We ran DFT (r2SCAN) on K₄(H₂P₂O₇)₂·H₂O (space group C2/c, monoclinic) and found that its mean atomic volume is 13.2 Å³/atom. When FeGe₄Pt₃Y₂ (space group P4̄m2, tetragonal) is calculated with DFT (r2SCAN), the mean atomic volume is 18.1 Å³/atom. We ran DFT (r2SCAN) on Al₂B₂₈Mg (space group Cm, monoclinic) and found that its mean atomic volume is 7.8 Å³/atom. When Au₃Ga₄La₂Sn (space group P4̄m2, tetragonal) is calculated with DFT (r2SCAN), the mean atomic volume is 21.4 Å³/atom. When Cs2Tl4O7 (space group P-31m) is calculated with DFT (r2SCAN), the mean atomic volume is 18.0 Å³/atom. When Ac₂NiO₄ (space group I4/mmm, tetragonal) is calculated with r2SCAN+U, the mean atomic volume is 14.6 Å³/atom. When As₄MgPd₆ (space group P6̄m2, hexagonal) is calculated with DFT (r2SCAN), the mean atomic volume is 16.5 Å³/atom. We ran r2SCAN+rVV10 on AcBiOSe₂ (space group P4/nmm, tetragonal) and found that its mean atomic volume is 26.0 Å³/atom. When Cu₂Fe₇Sc₃ (space group R3̄m, rhombohedral) is calculated with DFT (r2SCAN), the mean atomic volume is 14.3 Å³/atom. When Br₂I₂Pa (space group Cmmm, orthorhombic) is calculated with r2SCAN+rVV10, the mean atomic volume is 39.8 Å³/atom. We ran DFT (r2SCAN) on Ru₃Sc₂Ta (space group Cmmm, orthorhombic) and found that its mean atomic volume is 16.1 Å³/atom. We ran DFT (r2SCAN) on MnAu2Zn8 (space group Immm) and found that its mean atomic volume is 15.1 Å³/atom. When Na2PbNpI8 (space group P2/m) is calculated with r2SCAN+U, the mean atomic volume is 43.2 Å³/atom. We ran r2SCAN+rVV10 on Cs₃In₂P₃ (space group P2₁/m, monoclinic) and found that its mean atomic volume is 33.0 Å³/atom. We ran DFT (r2SCAN) on CeMg₂Ni₉ (space group R3̄m, rhombohedral) and found that its mean atomic volume is 13.1 Å³/atom. When Ag₂Br₅Cd (space group Cmcm, orthorhombic) is calculated with r2SCAN+rVV10, the mean atomic volume is 29.7 Å³/atom. When GeRuTm (space group Pnma, orthorhombic) is calculated with DFT (r2SCAN), the mean atomic volume is 18.0 Å³/atom. When β-Cu₂O₇V₂ (space group C2/c, monoclinic) is calculated with DFT (r2SCAN), the mean atomic volume is 13.3 Å³/atom. As measured, Cu2O7V2 (C2/c) has a volume of 13.30 Å³/atom (diffraction). When C₄H₁₄N₂O₁₁S₂U (space group C2/c, monoclinic) is calculated with r2SCAN+rVV10, the mean atomic volume is 9.2 Å³/atom. Experiment gives it a volume of 9.39 Å³/atom (150 K, diffraction). We ran DFT (r2SCAN) on Zr2Ir2Ge (space group C2/c) and found that its mean atomic volume is 17.6 Å³/atom. We ran DFT (r2SCAN) on NS₃Sc₈Se₄ (space group R3̄m, rhombohedral) and found that its mean atomic volume is 18.2 Å³/atom. We ran DFT (r2SCAN) on Ga₂LaSr (space group P2₁/m, monoclinic) and found that its mean atomic volume is 29.6 Å³/atom. When CaPt₂ScZn₂ (space group P3̄m1, trigonal) is calculated with DFT (r2SCAN), the mean atomic volume is 19.2 Å³/atom. We ran DFT (r2SCAN) on NiS₂Zr (space group Pnma, orthorhombic) and found that its mean atomic volume is 17.2 Å³/atom.